Calculations on triclinic C22H32S4 (P-1) with SCAN+rVV10 (remark: doubtful: it includes the strain energy of another functional's geometry) yield an E_f of -0.11 eV atom⁻¹.
Calculations on orthorhombic InAl5P6 (C222) ((001)-plane biaxial strain: -1.5%) with r2SCAN meta-GGA yield a longest center-to-vertex distance in the P coordination polyhedron of 2.513 angstrom and an out-of-plane strain ε⊥ for the (001) orientation of 1.478 %.
Calculations on tetragonal PdPtCu4Zn6 (I4/mmm) with HISS yield a cell volume per atom of 13.3 A^3/atom.
Calculations on trigonal NaLiZnS2 (P3m1) ((0001)-plane biaxial strain: -0.75%) with HSE06 hybrid DFT yield an effective mass of electrons of 0.23 m₀.
With r2SCAN meta-GGA, we obtain for cubic Ag2Se (Pn-3m) a theoretical smallest direct gap of 1.715 eV. Measurements on Ag2Se (β, orthorhombic, P212121) find a band gap of 0.15 eV (bulk).
With r2SCAN meta-GGA, we obtain for orthorhombic K4Cu2PSb (Amm2) a cell volume per atom of 29.4 A^3/atom.
Calculations on hexagonal Sc3CoGa3Ge2 (P-62m) with DFT (PBEsol) yield a B0 of 108 GPa.
With DFT (PBEsol), we obtain for triclinic SrCaMg4Al4N8 (P1) ((001)-plane biaxial strain: +2.25%) a theoretical Eg of 2.14 eV.
Calculations on cubic Ti2O3 (Ia-3) with MACE-MPA-0 (machine-learned potential) yield a cell volume per atom of 10.7 A^3/atom. Measurements on Ti2O3 (R-3c) find a volume of 10.53 Å³/atom (diffraction).
With DFT (PBEsol), we obtain for tetragonal Ni4SnSb (P4mm) (remark: without LO-TO splitting) a highest Γ-point phonon frequency of 248 cm^-1.
With HSE06 hybrid DFT, we obtain for InGa6Sb7 (R3) an effective mass of electrons of 0.03 m₀.
Calculations on orthorhombic Pt3Ni3Zn2 (Pmmm) with DFT-LDA (remark: doubtful: it includes the strain energy of another functional's geometry) yield an E_f of -0.24 eV atom⁻¹.